Simulation summary

Task: estimate the SCAN result for WAlF6 in Fm-3m.
Answer: average DOS within approximately ±0.2 eV of the Fermi level 1.800 states/eV per atom

Q: What does r²SCAN+D3(BJ) give for CS2 in Pnma (at 1.5 GPa)?
A: The length of lattice vector a is 8.128 Å, the unit cell dimension b is 6.135 Å, the c lattice constant is 5.414 Å, the ρ is 1.873 g cm⁻³, the average nearest-neighbor distance ⟨dNN⟩ is 1.550 Å and the shortest distance between carbon and a neighbouring atom is 1.550 Å.
Experimentally, CS2 (phase not stated) at ambient pressure has a density of 1.5539 g/cm³ (157.5 K).

Q: What does GGA-PBEsol give for Ti3WCoAl5 in P4mm?
A: The atomic volume is 14.7 A^3/atom.

Task: estimate the PET-OMat-S (machine-learned potential) result for FePdNi in Ama2.
Answer: elastic Debye temperature θD 309.0 K

Q: What does rev-vdW-DF2 give for Bi4S3 in R-3m?
A: The E_form is -0.32 eV/atom.

Q: What does optPBE-vdW give for Ca6STeSe4 in C2/m?
A: The hole effective mass (harmonic mean over directions) is 0.447 m0.

Q: What does HSE give for Pb4GaVO8 in Cmmm (at 2 GPa)?
A: The computed smallest valence-to-conduction band gap at the same k-point is 2.195 eV.

Task: estimate the rev-vdW-DF2 result for MoClI3 in P63mc.
Answer: E_form -0.49 eV/atom

Task: estimate the GAM result for Co4PtPd4 in I4/mmm.
Answer: total magnetic moment per atom 1.02 μ_B/atom

Q: What does PET-OMat-S (machine-learned potential) give for YAB (YAl3B4O12) in R32 (at 16 GPa)?
A: The atomic volume is 8.6 A^3/atom.
When YAl3B4O12 (R32) at ambient pressure is measured, the volume is 9.03 Å³/atom (diffraction).

Task: estimate the r²SCAN+rVV10 result for HfV2N in Cmmm (on the lattice of HfTi2N).
Answer: average DOS within approximately ±0.2 eV of the Fermi level 0.777 states/eV per atom, average Fermi velocity 2.712 10⁵ m/s, spin polarization ratio near the Fermi energy 15.33 % and largest atomic spin magnetic moment 0.499 μB

Q: What does r²SCAN+D3(BJ) give for C15H7Cl2N4O2 in P21/c (at 1 GPa)?
A: The effective mass of electrons is 0.83 m0.

Task: estimate the DFT-LDA result for CrFe4Rh in F-43m (remark: doubtful).
Answer: B0 250 GPa

Q: What does vdW-DF2 give for Pd6NiAg in P4/mmm (under uniaxial strain of -0.5% in the [001] direction)?
A: The average DOS within approximately ±0.2 eV of the Fermi level is 1.442 states/eV per atom, the spin polarization ratio near the Fermi energy is -38.67 % and the largest atomic spin magnetic moment is 0.733 μB.

Q: What does r²SCAN+rVV10 give for Ge3S4Te2 in P3m1 (+1% biaxial (0001) strain at constant perpendicular cell length)?
A: The average DOS within approximately ±0.2 eV of the Fermi level is 0.498 states/eV per atom.

Q: What does GGA-PBEsol give for KPH in P1 (under uniaxial strain of -3% in the [100] direction)?
A: The hole effective mass (harmonic mean over directions) is 1.294 m0, the E_strain is 1.384 meV/atom and the longitudinal stress in uniaxial tension (+) or compression (−) is -0.213 GPa.

Task: estimate the GGA-PBEsol result for GaAl3AsSb3 in P3m1 ((10-10) biaxial strain, ε = -1%).
Answer: E_strain 1.997 meV/atom and mean in-plane normal stress in the tension-positive convention -1.142 GPa

Task: estimate the DFT-LDA result for C15 ZrMo2 (remark: without LO-TO splitting).
Answer: top zone-centre optical mode 348 cm⁻¹

Q: What does HISS give for FeCo5 in Cmmm?
A: The computed bandgap energy is 0.00 eV.

Q: What does r²SCAN give for wurtzite InN in P63mc (remark: doubtful: the gap is so narrow that the bands may be crossed or inverted)?
A: The computed bandgap energy is 0.07 eV.
Experimentally, InN (P63mc) has a band gap of 0.68 eV (300 K, direct).

Q: What does r²SCAN-L give for TaNbVN3 in P3m1?
A: The atomic volume is 10.2 A^3/atom.

Task: estimate the r²SCAN result for Sr4InSi3 in Pmm2.
Answer: ρ 3.810 g cm⁻³, average nearest-neighbor distance ⟨dNN⟩ 2.973 Å, length of lattice vector a 4.254 Å, unit cell dimension b 4.838 Å, c lattice constant 11.64 Å and ⟨dNN⟩ (In site, 2-fold coordination) 2.695 Å

Task: estimate the MACE-MPA-0 (machine-learned potential) result for BaCoC2O6 in R-3m.
Answer: B0 70 GPa

Task: estimate the HSE result for thortveitite-type In2Ge2O7 in C2/m (under +3% shear between [001] and [010]).
Answer: effective mass of electrons 0.28 m0